Calculated properties

optB86b-vdW predicts that Sr2Ni3 (Immm) has an electronic DOS in a window of about ±0.2 eV centered on the Fermi energy of 0.652 states/eV per atom.
rSCAN gives Ag3Ge (Pm-3m) (remark: doubtful: it includes the strain energy of another functional's geometry) a heat of formation of 0.1 eV atom⁻¹.
DFT-PBEsol predicts that ordered Sr₀.₅Ba₀.₅S₀.₅Se₀.₅ (R3m, no. 160) has a lowest optical phonon frequency at Γ (imaginary shown as negative) of 85.57 1/cm, an isotropic average of the lattice thermal conductivity tensor at 300 K of 4.388 W/(m·K), a basal-plane (⊥ c) lattice thermal conductivity at T = 300 K of 4.433 W/(m·K), a lattice thermal conductivity in the c direction at 300 K of 4.299 W/(m·K) and an average κ_L at 300 K (isotopically pure) of 4.442 W/(m·K).
SCAN+rVV10 gives CoSn2 (Fm-3m) (+0.5% biaxial strain in the (001) plane) an electronic DOS in a window of about ±0.2 eV centered on the Fermi energy of 0.552 states/eV per atom, a mean Fermi velocity ⟨v_F⟩ of 5.928 10⁵ m/s, a strain energy per atom of 1.152 meV/atom and a half-trace of the in-plane stress tensor (compression negative) of 1.013 GPa.
DFT-PBEsol predicts that ordered AlP₀.₆Sb₀.₄ (R3m, no. 160) has a heat of formation of -0.3 eV atom⁻¹.
DD-RSH-CAM+SOC predicts that La2HfZrN2O4 (C2) has a theoretical direct band gap of 4.298 eV.
DFT-PBEsol predicts that CaBi₂SnO₆ (R3, no. 146) (uniaxial strain ∥ [112̄0]: +1%) has a strain energy per atom of 0.364 meV/atom and a uniaxial stress (tension positive) of 0.812 GPa.
DFT (LDA) predicts that GaIn2As2Sb (I-4m2) has a heat of formation of -0.2 eV atom⁻¹.
DFT (r2SCAN) gives KRhF₆ (R3̄, no. 148) a highest spin magnetic moment among all atomic sites of 1.115 μB.
Hartree-Fock gives Cd₂ZnSe₃ (Cm, no. 8) a theoretical band gap E_g of 7.4 eV. Experiment gives Cd2ZnSe3 (alloy, P63mc) a band gap of 1.99 eV (295 K, photoluminescence).
hybrid DFT (HSE06) gives CuIn₄AlSe₈ (P4̄2m, no. 111) a theoretical direct band gap of 1.330 eV.
SCAN0 gives SrPbTi₂SnO₈ (Cm, no. 8) (lattice parameters set to SrCaTi₂SnO₈ values) a theoretical band gap E_g of 4.3 eV.